DFT results

Task: estimate the HSE06 result for a Cd dopant on a vanadium site (Cd_V) in α-zinc orthovanadate (on 1 of 4 sublattice sites) (remark: doubtful: the cell isn't fully relaxed).
Answer: calculated widest gap near the Fermi level 1.873 eV, calculated gap between filled and empty levels 1.873 eV, net spin moment of the cell 3 μB and largest spin moment on one atom 0.857 μB
In experiments on undoped Zn3V2O8 (Cmce), the band gap is 2.96 eV (powder, UV-vis absorption edge with integrating sphere).

Q: What does LDA give for Sc4GaAl3N8 [Cm]?
A: The calculated widest gap near the Fermi level is 2.487 eV and the calculated gap between filled and empty levels is 2.487 eV.

Q: What does HSE06 give for a Cl dopant on a Se site (Cl_Se) (site 2 of 3) in ordered GeS0.25Se0.75 [Pc] (on 1 of 12 sublattice sites)?
A: The calculated widest gap near the Fermi level is 1.015 eV and the calculated gap between filled and empty levels is 0.000 eV.
Experiment gives GeS0.25Se0.75 (alloy, Pnma) a band gap of 1.27 eV (nanostructure, diffuse reflectance).

Task: estimate the r2SCAN result for an O dopant on a N site (O_N) in sodium cyanide phase III (on 1 of 16 sublattice sites).
Answer: calculated widest gap near the Fermi level 4.336 eV and calculated gap between filled and empty levels 0.693 eV

Task: estimate the HSE06 result for Cd substituting for Zn in Mg2ZnAs2 [P3m1] (1 in 6).
Answer: calculated widest gap near the Fermi level 1.163 eV and calculated gap between filled and empty levels 1.163 eV

Q: What does r2SCAN0 give for Mg2ZrO4 [I4_1/amd]?
A: The calculated widest gap near the Fermi level is 7.344 eV and the calculated gap between filled and empty levels is 7.344 eV.

Q: What does HSE06 give for a Te dopant on an Al site (Te_Al) in Rh2O3(II)-type aluminum oxide (doped with 12.5% tellurium)?
A: The calculated widest gap near the Fermi level is 1.917 eV, the calculated gap between filled and empty levels is 0.939 eV and the net spin moment of the cell is 1 μB.
As measured, undoped Al2O3 (R-3c) has a band gap of 9.0 eV.

Task: estimate the DD-RSH-CAM result for LiNbO3-type magnesium titanate.
Answer: calculated widest gap near the Fermi level 6.668 eV and calculated gap between filled and empty levels 6.668 eV
Experimentally, MgTiO3 (R-3) has a band gap of 3.7 eV (298 K).